DFT results

Task: estimate the PBEsol result for rhombohedral zinc arsenide (Zn$_4$As$_3$) in #166 (remark: doubtful).
Answer: DOS near E$_F$ (about ±0.2 eV) 0.432 states/eV per atom

Q: What does SevenNet-0+D3(BJ) (machine-learned potential) give for rhombohedral sodium vanadium sulfide (NaVS$_3$) in #161?
A: The ΔH$_f$ is -0.8 eV atom⁻¹.

Task: estimate the r²SCAN result for berlinite (aluminium orthophosphate) (P = 10 GPa).
Answer: harmonic average of the effective mass of holes over crystal directions 3.711 m₀

Q: What does r²SCAN give for orthorhombic tantalum niobium nitride (TaNb$_5$N$_6$) in #44 (uniaxial strain ∥ [001]: -1%)?
A: The atomic volume is 11 A^3/atom.

Q: What does PBE give for cubic Ag$_2$S (disilver sulfide) in #224 (remark: doubtful)?
A: The average nearest-neighbor distance ⟨d$_{NN}$⟩ is 2.356 Å, the cell parameter a is 5.440 Å and the mean Ag-site bond distance (CN = 2) is 2.356 Å.

Q: What does LDA give for trigonal ordered CdS$_{0.75}$Te$_{0.25}$ in #156 (under biaxial strain of -2.4% in the (0001) plane)?
A: The calculated band-gap energy is 0.0 eV.

Q: What does PBE+D3 give for tetragonal magnesium tin oxide (MgSnO$_2$) in #105?
A: The calculated band-gap energy is 1.1 eV.

Experimentally, unstrained CuGaO2 (R-3m) has a volume of 11.32 Å³/atom (diffraction).
Q: What does WC give for 2H-CuGaO2 in P63/mmc (-0.5% biaxial strain in the (0001) plane)?
A: The atomic volume is 11 A^3/atom.

Task: estimate the PBE result for orthorhombic In$_2$GaP$_2$As in #44.
Answer: calculated E$_g$ (direct) 0.697 eV

Task: estimate the PET-OMat-S (machine-learned potential) result for a free-standing 2D crystal of SnSeTe (remark: without LO-TO splitting).
Answer: highest optical phonon frequency at Γ 188 cm^-1

Q: What does PBEsol give for tetragonal potassium magnesium phosphide (KMgP) in #129?
A: The K$_0$ is 33 GPa.

When LaGa2 (P6/mmm) is measured, the volume is 23.72 Å³/atom (293 K, diffraction).
Q: What does PBE give for hexagonal LaGa$_2$ intermetallic in #191?
A: The atomic volume is 24 A^3/atom.

In experiments on unstrained Y (P63/mmc), the volume is 33.79 Å³/atom (diffraction).
Task: estimate the LDA result for alpha-yttrium (uniaxial strain ∥ [11$\bar{2}$0]: -1.5%).
Answer: atomic volume 30 A^3/atom

Task: estimate the EAM (force field) result for rhombohedral Au$_5$Ag$_2$ intermetallic in #166 (under biaxial strain of +1.5% in the (0001) plane).
Answer: strain energy per atom 4.426 meV/atom and average of the two in-plane principal stresses (tension taken as positive) 2.693 GPa

Task: estimate the PBEsol result for monoclinic Pt$_2$CoPdGe$_2$Si$_2$ in #6.
Answer: atomic volume 15 A^3/atom

Q: What does PBE give for tetragonal sodium scandium hafnium oxide (NaScHf$_2$O$_6$) in #121 (P = 16 GPa)?
A: The volumetric change is -7.769 %.